{"compound": "tetragonal LiTe₂Y", "space_group": "I4₁/amd, no. 141", "method": "hybrid DFT (HSE06)", "calculated smallest valence-to-conduction band gap at the same k-point [eV]": 1.558}
{"compound": "rock-salt CdS", "space_group": "Fm3̄m, no. 225", "system": "+1% biaxial strain parallel to (001)", "method": "GW (G₀W₀@HSE06)", "calculated E_gap [eV]": 1.29, "measured": "unstrained CdS (P63mc): band gap 2.58 eV (at 1.3 K)"}
{"compound": "Nb3Ir", "space_group": "Pm-3n", "method": "DFT-PBEsol", "DOS within ~0.4 eV of EF [states/eV per atom]": 0.767, "G_VRH [GPa]": 108.2, "isotropic Young's modulus in the Voigt–Reuss–Hill (VRH) scheme [GPa]": 282.0, "stiffness matrix element C11 [GPa]": 452.4, "stiffness matrix element C12 [GPa]": 133.0, "stiffness matrix element C44 [GPa]": 82.92}
{"compound": "trigonal AsGaSiTe", "space_group": "P3m1, no. 156", "method": "SevenNet-l3i5+D3(BJ) (machine-learned potential)", "G_VRH [GPa]": 18.43, "isotropic Young's modulus in the Voigt–Reuss–Hill (VRH) scheme [GPa]": 48.39, "stiffness matrix element C11 [GPa]": 85.53, "stiffness matrix element C12 [GPa]": 40.84, "stiffness matrix element C13 [GPa]": 26.13, "stiffness matrix element C33 [GPa]": 50.34}